Computed values

| Formula | Space group | System | Functional | Remark | Result | experiment |
|---|---|---|---|---|---|---|
| wurtzite CdS | P63mc | - | DFT (LDA) | - | electron band mass 0.11 m0 | electron mass = 0.2 m_e (300 K) |
| Rb2ZnNiCl6 | P-3m1 | - | SevenNet-l3i5 (machine-learned potential) | - | heat of formation -1.36 eV atom⁻¹ | - |
| rutile GeO2 | P42/mnm | Pnnm before geometry optimization | PBE+D3(BJ) | - | energy relative to the rutile phase 0.000 meV/atom | - |
| hcp Co | P63/mmc | - | MACE-MPA-0 (machine-learned potential) | without LO-TO splitting | ω_max(Γ) 246 cm-1 | - |
| rhombohedral BiAlO3 | - | - | DFT (PBEsol) | - | cell length a 5.362 Å; lattice parameter c 13.25 Å; density ρ 8.575 g/cc; mean distance to the closest neighbouring atom 1.974 Å | a = 5.375, c = 13.393 Å (trigonal), density = 8.201 g/cm³ (perovskite, from unit-cell volume) |
| Mg3ZnO4 | R-3m | - | revPBE | - | theoretical minimum direct band gap 3.447 eV | - |
| tetragonal Pb2MnN2 | I4/mmm | - | DFT (LDA) | - | magnetic moment per atom 0.60 Bohr magnetons per atom | - |
| monoclinic ordered Hf0.5Zr0.5O2 | Pc | -0.8% (001) biaxial strain | DFT (r2SCAN) | - | mh* (harmonic average over directions) 1.922 m0; strain energy 2.217 meV/atom; average of the two in-plane principal stresses (tension taken as positive) -3.604 GPa | - |
| hexagonal VCrN2 | P63/mmc | - | DFT (PBE) | doubtful | lowest zone-centre optic mode frequency (negative when imaginary) 188.6 cm-1 | - |
| hexagonal AgBSi | P63/mmc | - | DFT (LDA) | - | N(E) within ~0.2 eV of EF 0.149 states/eV per atom | - |
| monoclinic GaInAsSb | C2/m | - | DFT (PBEsol) | - | volume 22.4 Å³ per atom | - |
| hexagonal YZn3C2 | P6/mmm | - | r2SCAN+rVV10 | - | heat of formation 0.56 eV atom⁻¹ | - |
| trigonal In4Te2SeS | P3m1 | -0.5% strain applied along the [11-20] axis | PBE+D3(BJ) | - | volume 31.0 Å³ per atom | - |
| cubic BaSrHfTiO6 | F-43m | - | GW (G₀W₀@PBE) | - | theoretical minimum direct band gap 3.897 eV | - |
| tetragonal Nd2CuO4 | I4/mmm | - | DFT (r2SCAN) | doubtful: it includes the strain energy of another functional's geometry | heat of formation -2.78 eV atom⁻¹ | - |
| rock-salt SrO | Fm-3m | - | RPBE | - | theoretical VBM–CBM gap 3.41 eV | band gap = 5.7 eV |